Computed values

GFN1-xTB (tight binding) predicts that boron phosphide [P63/mmc] has an elastic constant C33 of 23.44 GPa, an elastic constant C44 of 2.49 GPa and a Hill-averaged Poisson ratio of 0.282. In the lab, BP (F-43m) shows a Poisson's ratio of 0.19.
GGA-PBE gives GaInAsN [R3m] an enthalpy of formation of 0.21 eV atom⁻¹.
r²SCAN gives cerium hexaboride [Pm-3m] (+1% [111] uniaxial strain) a volume of 10.0 Å^3/atom. In experiments on unstrained CeB6 (Pm-3m), the volume is 10.14 Å³/atom (298 K, diffraction).
MACE-MPA-0+D3(BJ) (machine-learned potential) gives AgH4SbO4 [P2/m] a volume of 10.6 Å^3/atom.
GGA-PBE predicts that Ga2AlP3 [Cm] has a computed minimum direct energy gap of 1.460 eV.
revTPSS predicts that In3GaSb4 [R3m] has a DOS within ~0.2 eV of E_F of 0.040 states/eV per atom.
GGA-PBEsol gives Ag3Hg [Pm-3m] (on the lattice of Ti3Hg) an average nearest-neighbor distance of 2.883 Å and a ⟨d_NN⟩ (Ag site, 12-fold coordination) of 2.883 Å.
r²SCAN predicts that Pb2SSe [R-3m] has a computed minimum direct energy gap of 0.738 eV. In experiments on PbS0.5Se0.5 (alloy, Fm-3m), the band gap is 0.33 eV (300 K).
PBEsol+D3 gives Al2SeS [P63mc] an enthalpy of formation of -0.82 eV atom⁻¹.
PET-OMAD-S (machine-learned potential) gives MgAgAuSn [F-43m] (remark: without LO-TO splitting) a highest-frequency Γ mode without LO–TO splitting of 186 cm^-1.
vdW-DF-C09 gives In3AsSb2 [Imm2] (remark: without LO-TO splitting) a highest-frequency Γ mode without LO–TO splitting of 213 cm^-1.
WC predicts that scheelite-type silver perrhenate (+3.6% equibiaxial strain in (100), other strain components zero) (remark: doubtful) has a reciprocal of the direction-averaged inverse hole effective mass of 2.292 m_e.
GGA-PBEsol predicts that La2ScAlO6 [R-3] (+0.8% biaxial strain in the (0001) plane) has a relative change in the (0001) interplanar spacing of -0.535 %.
PBE+D3(BJ)+SOC gives Ca2AuAs [Fm-3m] (remark: doubtful: the gap is so narrow that the bands may be crossed or inverted) a computed bandgap of 0.12 eV.
LAK gives Mn2ZrTiO6 [R3] ((0001) biaxial strain, ε = +0.75%) a magnetic moment per atom of 0.00 μB/atom.
PET-OMat-S (machine-learned potential) gives Hf5CN4 [I4/mmm] (-1.5% uniaxial strain along [110]) a volume of 11.7 Å^3/atom.
GGA-PBE gives YAlSi2O7 [C2] an effective mass of electrons of 0.48 m_e.
GGA-PBE predicts that PtCuGa [F-43m] (lattice parameters set to PtCuAl values) has a computed bandgap of 0.00 eV.
PET-OMAD-S+D3(BJ) (machine-learned potential) predicts that BaCl2 [P-3m1] has a volume of 34.9 Å^3/atom. In experiments on BaCl2 (Fm-3m), the volume is 32.95 Å³/atom (diffraction).
PET-OMat-S (machine-learned potential) gives Ca2MgPdCd [Imm2] (remark: without LO-TO splitting) a highest-frequency Γ mode without LO–TO splitting of 243 cm^-1.
HSE06@PBE gives Li2TaNbO6 [R3] (+3% [1-100] uniaxial strain) a computed minimum direct energy gap of 5.371 eV.
SevenNet-0+D3(BJ) (machine-learned potential) predicts that BiLaO3 [Pmm2] has an enthalpy of formation of -2.29 eV atom⁻¹.
GGA-PBEsol gives laurite (ruthenium disulfide) a volume of 14.5 Å^3/atom. In the lab, it shows a volume of 14.72 Å³/atom (diffraction).
GGA-PBE gives Hf3Fe4Ge4 [Immm] a volume of 15.2 Å^3/atom.